Simulation summary

The (010) surface of Ca₂SnO₄ (dicalcium stannate) (Pbam) (9.7 Å film) was studied in PBEsol, where its electron affinity equals 2.5 eV. Within PBE+D3(BJ), neutral antisite tin on the selenium sublattice in TiSnS₃Se (P3m1) (24-atom cell) is found to have a mean outward shift of the defect site's first shell of neighbours of 0.066 Å and a largest shift of a host atom of 0.161 Å. Within AM05, the (110) surface of RuO2 (Pa-3) (5.1 Å film) is found to have a density of states within about 0.2 eV of the Fermi level of 0.612 states/eV per atom. Within PET-MAD-S 1.6 (machine-learned potential), bismuth on the platinum site (next to 6 Se) in Pt₃S₂Se₄ (P3̄m1) (1 in 12) (remark: doubtful: it includes the strain energy of another functional's geometry) is found to have a substitution energy of 1.3 eV. the elemental silicon-I (111) surface (6.3 Å film, hydrogen-capped) was studied in PBEsol, where its computed smallest direct gap equals 1.952 eV. As measured, bulk Si (Fd-3m) has a smallest direct gap of 3.3 eV (approximate direct optical transition threshold). C substituting for N in rock-salt InN (Fm-3m) (1 in 16) was studied in LDA (remark: doubtful: the average over energy may be far from the value at the Fermi level itself, and can even change the other way), where its density of states within about 0.4 eV of the Fermi level equals 0.270 states/eV per atom. A neutral Sb vacancy (site 2 of 3) in GeBiSb3Te7 (P3m1) (36-atom cell) was studied in rev-vdW-DF2, where its mean outward shift of the defect site's first shell of neighbours equals -0.032 Å and its largest shift of a host atom equals 0.192 Å. A neutral indium-site vacancy in InGa₂N₃ (P6₃mc) (36-atom cell) was studied in HSE06, where its net spin moment of the cell equals 3 μB and its largest spin moment on one atom equals 0.529 μB. Within PBE, the (100) surface of InBi (indium monobismuthide) (P4/nmm) (7.3 Å film) (remark: doubtful) is found to have a density of states within about 0.2 eV of the Fermi level of 0.483 states/eV per atom. Neutral antisite niobium on the copper sublattice in sulvanite-type copper niobium sulfide (32-atom cell, from the pure elements) was studied in MACE-MPA-0 (machine-learned potential), where its defect formation energy equals 0.3 eV. Within PBEsol, the TiPtCuAl₃ (010) surface (Amm2) (5.5 Å film) is found to have a mean distance to the nearest neighbour of 2.597 Å, a distance between the film's outermost nuclei of 3.952 Å and a shortest distance between two atoms of 2.507 Å. Bismuth on the germanium site in beta-trigermanium tetranitride (P6₃/m) (1 in 12) was studied in mBJ (remark: doubtful), where its net spin moment of the cell equals 1 μB. the B₂NP (112̄0) surface (R3m) (8.7 Å film) was studied in PBEsol, where its surface energy equals 0.6 J/m2. A 2D form of CdGeCl₆ was studied in PBEsol, where its electron affinity equals 5.0 eV. Li₃Mg (Fm3̄m) was studied in MEAM (force field), where its shear modulus (Hill average) equals 6.17 GPa, its Young's modulus (Hill average) equals 16.43 GPa, its energy of mixing from Li and Mg in the Im-3m structure equals -41.92 meV/atom and its Poisson's ratio (Hill average) equals 0.332. the cubic columbium carbide (001) surface (17.8 Å film) was studied in PBEsol, where its surface energy equals 1.7 J/m2. When NbC (Fm-3m) is measured, the mean surface energy is 2.35 J/m². Within PBEsol, palladium on the platinum site in RuPt (P4/mmm) (under -1.6% of biaxial strain in the (001) plane, 6.25% Pd) (remark: doubtful: the k-mesh, or the interpolation on it, may be too coarse) is found to have a lattice constant c of 3.930 Å, a mean distance from the doped site to its 12 nearest neighbours of 2.699 Å and a change in volume per atom of -0.154 %. Within SevenNet-0 (machine-learned potential), ZnGeN₂ (zinc germanium dinitride) (R3m) is found to have a lowest optical phonon at the zone centre (negative if imaginary) of 128.2 cm⁻¹. Within MACE-MPA-0 (machine-learned potential), ordered Na₂Si₀.₅Ge₀.₅O₃ (Cm) is found to have an energy of formation of -2.2 eV/atom. Within SCAN, Mo₂CSi (P6̄m2) is found to have a density of states within about 0.4 eV of the Fermi level of 0.440 states/eV per atom. Within PW91, RuCuAl₄ (P4/mmm) is found to have a density of states within about 0.4 eV of the Fermi level of 0.482 states/eV per atom. Within PBEsol, a neutral selenium-site vacancy (next to 3 Cd and 1 Zn) in ordered Cd₀.₅Zn₀.₅Se₀.₅Te₀.₅ (Cm) (24-atom cell, from the pure elements) is found to have a defect formation energy of 2.6 eV. The (111) surface of K₂PdCl₆ (dipotassium hexachloropalladate) (Fm3̄m) (11.5 Å film) was studied in PBE, where its electron affinity equals 5.5 eV. Within LDA, CsCl-type VMn is found to have a lattice constant a of 2.812 Å, a density of 7.907 g/cm³, a mean distance to the nearest neighbour of 2.435 Å and a shortest distance between two atoms of 2.435 Å. When it is measured, a = 2.9 Å (diffraction).